First-principles data

PBE predicts that Nb₂CN (space group #156) ((0001) biaxial strain, ε = -1.5%) has a D(E) averaged from about 0.2 eV below to about 0.2 eV above EF of 0.627 states/eV per atom.
PW91 predicts that HfMoN₂ (space group #164) ((112̄0) biaxial strain, ε = +2%) has a D(E) averaged from about 0.2 eV below to about 0.2 eV above EF of 0.283 states/eV per atom.
PBE+D3(BJ) predicts that CuO (copper monoxide) (space group #131) has a D(E) averaged from about 0.2 eV below to about 0.2 eV above EF of 0.567 states/eV per atom and an average vF of 2.899 10⁵ m/s.
WC gives SrZnSi₃ (space group #107) a D(E) averaged from about 0.2 eV below to about 0.2 eV above EF of 0.316 states/eV per atom.
LAK gives ZrLiPb₂ (space group #129) (cell parameters taken from ZrCuPb₂) a D(E) averaged from about 0.2 eV below to about 0.2 eV above EF of 0.462 states/eV per atom.
LDA predicts that C40 vanadium disilicide ((101̄0) biaxial strain, ε = -1.5%) has a D(E) averaged from about 0.2 eV below to about 0.2 eV above EF of 0.553 states/eV per atom, an elastic strain energy of 8.859 meV atom⁻¹ and a direction-averaged in-plane stress σip (positive for tension) of -8.023 GPa.
PBE predicts that cubic perovskite strontium cobaltate (-3% equibiaxial strain in (001), other strain components zero) has a D(E) averaged from about 0.2 eV below to about 0.2 eV above EF of 0.614 states/eV per atom, a spin polarization around the Fermi energy of -75.37 % and a largest local magnetic moment (spin contribution) of 1.852 μ_B. In experiments on SrCoO3 (cubic perovskite, Pm-3m), the ordered moment is 2.5 μB (single crystal, for Co, high-pressure synthesis).
PBE predicts that Ta₃Ge₂Si₄ (space group #5) (uniaxial strain ∥ [100]: -1%) has a D(E) averaged from about 0.2 eV below to about 0.2 eV above EF of 0.384 states/eV per atom, an elastic strain energy of 1.527 meV atom⁻¹ and an axial stress under uniaxial loading (tensile positive) of -3.191 GPa.
optB88-vdW predicts that Mn₂Ni₄MgSi (space group #166) has a D(E) averaged from about 0.2 eV below to about 0.2 eV above EF of 0.662 states/eV per atom, a spin polarization around the Fermi energy of -24.44 % and a largest local magnetic moment (spin contribution) of 3.254 μ_B.
PBE predicts that HfTaN2 (space group P-3m1) has a D(E) averaged from about 0.2 eV below to about 0.2 eV above EF of 0.415 states/eV per atom and an average vF of 4.899 10⁵ m/s.
TPSS predicts that ordered Ta₀.₅Nb₀.₅Ru₃ (space group #123) (strained +3.6% in shear between [001] and [110]) has a D(E) averaged from about 0.2 eV below to about 0.2 eV above EF of 1.148 states/eV per atom.
r2SCAN gives LaAg (space group Pm-3m) (on the lattice of LaHg) a D(E) averaged from about 0.2 eV below to about 0.2 eV above EF of 0.827 states/eV per atom and an average vF of 5.314 10⁵ m/s.
WC gives fcc cobalt metal a D(E) averaged from about 0.2 eV below to about 0.2 eV above EF of 1.188 states/eV per atom, an average vF of 3.685 10⁵ m/s, a spin polarization around the Fermi energy of -73.52 % and a largest local magnetic moment (spin contribution) of 1.671 μ_B. Measurements on Co (cubic close-packed (fcc), nanocrystalline, Fm-3m) find an ordered moment of 1.8 μB (film, 21.6 nm, for Co, 300 K, SQUID magnetometry).
PBEsol predicts that CuCd4As3 (space group P-6m2) (at 1.5 GPa) has a D(E) averaged from about 0.2 eV below to about 0.2 eV above EF of 0.321 states/eV per atom.
r2SCAN gives NbCu (space group #166) a D(E) averaged from about 0.2 eV below to about 0.2 eV above EF of 0.823 states/eV per atom and an average vF of 5.670 10⁵ m/s.
LDA gives PbCaRu₂O₆ (space group #121) a D(E) averaged from about 0.2 eV below to about 0.2 eV above EF of 0.794 states/eV per atom, a spin polarization around the Fermi energy of -24.90 % and a largest local magnetic moment (spin contribution) of 0.753 μ_B.
PBEsol predicts that ReZn (space group #221) has a D(E) averaged from about 0.2 eV below to about 0.2 eV above EF of 0.799 states/eV per atom and an average vF of 5.869 10⁵ m/s.
PBE gives ZrN (space group P63/mmc) (+3% biaxial strain in the (0001) plane) a D(E) averaged from about 0.2 eV below to about 0.2 eV above EF of 0.248 states/eV per atom.
PBEsol predicts that SrScGa8 (space group C2/m) (remark: doubtful) has a D(E) averaged from about 0.2 eV below to about 0.2 eV above EF of 0.398 states/eV per atom.
LDA predicts that NbSn₂S₆ (space group #164) (pressurized to 4 GPa) has a D(E) averaged from about 0.2 eV below to about 0.2 eV above EF of 0.267 states/eV per atom.
WC gives cubic perovskite lanthanum iron oxide a D(E) averaged from about 0.2 eV below to about 0.2 eV above EF of 0.493 states/eV per atom and a spin polarization around the Fermi energy of -55.49 %.
TPSS predicts that TiPdSi₂ (space group #11) ((100) biaxial strain, ε = +2.4%) has a D(E) averaged from about 0.2 eV below to about 0.2 eV above EF of 0.338 states/eV per atom.
r2SCAN predicts that AlBNP (space group #8) (uniaxial strain ∥ [001]: +0.5%) has a D(E) averaged from about 0.2 eV below to about 0.2 eV above EF of 0.048 states/eV per atom, an elastic strain energy of 0.225 meV atom⁻¹ and an axial stress under uniaxial loading (tensile positive) of 1.185 GPa.
PBEsol predicts that CoAl (cobalt monoaluminide) (space group #221) (cell parameters taken from RhAl) has a D(E) averaged from about 0.2 eV below to about 0.2 eV above EF of 0.582 states/eV per atom, an average vF of 2.694 10⁵ m/s and a largest local magnetic moment (spin contribution) of 0.000 μ_B.
MS2 gives W₂NbGe₂Si₄ (space group #12) a D(E) averaged from about 0.2 eV below to about 0.2 eV above EF of 0.280 states/eV per atom.
r2SCAN predicts that CoNiB (space group #46) has a D(E) averaged from about 0.2 eV below to about 0.2 eV above EF of 0.702 states/eV per atom, a spin polarization around the Fermi energy of -51.72 % and a largest local magnetic moment (spin contribution) of 1.285 μ_B.
PBEsol predicts that TaW₂Mo₃ (space group #6) (uniaxial strain ∥ [100]: -1.5%) has a D(E) averaged from about 0.2 eV below to about 0.2 eV above EF of 0.452 states/eV per atom, an elastic strain energy of 3.627 meV atom⁻¹ and an axial stress under uniaxial loading (tensile positive) of -4.843 GPa.
r2SCAN gives Cu₂AuIn₂ (space group #156) (+2% equibiaxial strain in (101̄0), other strain components zero) a D(E) averaged from about 0.2 eV below to about 0.2 eV above EF of 0.247 states/eV per atom.
optB88-vdW gives VSnSe₂S₂ (space group #156) (under uniaxial strain of -4.5% in the [11̄00] direction, other dimensions fixed) a D(E) averaged from about 0.2 eV below to about 0.2 eV above EF of 0.324 states/eV per atom, a spin polarization around the Fermi energy of 60.86 % and a largest local magnetic moment (spin contribution) of 1.150 μ_B.
PBE gives SrRuO3 (space group I4/mcm) (+2% uniaxial strain along [110]) a D(E) averaged from about 0.2 eV below to about 0.2 eV above EF of 0.466 states/eV per atom, a spin polarization around the Fermi energy of -34.02 %, a largest local magnetic moment (spin contribution) of 1.299 μ_B, an elastic strain energy of 3.315 meV atom⁻¹ and an axial stress under uniaxial loading (tensile positive) of 4.296 GPa. Experiment gives unstrained SrRuO3 (perovskite, Pnma) an ordered moment of 1.4 μB (for Ru, neutron diffraction).
PBEsol+SOC gives TaTi₂Al₆ (space group #21) a D(E) averaged from about 0.2 eV below to about 0.2 eV above EF of 1.086 states/eV per atom.
PBE gives Ti₄CrC₅ (space group #166) ((0001) biaxial strain, ε = -1%) a D(E) averaged from about 0.2 eV below to about 0.2 eV above EF of 0.265 states/eV per atom, a spin polarization around the Fermi energy of 5.03 %, a largest local magnetic moment (spin contribution) of 0.280 μ_B, an elastic strain energy of 3.361 meV atom⁻¹ and a direction-averaged in-plane stress σip (positive for tension) of -5.729 GPa.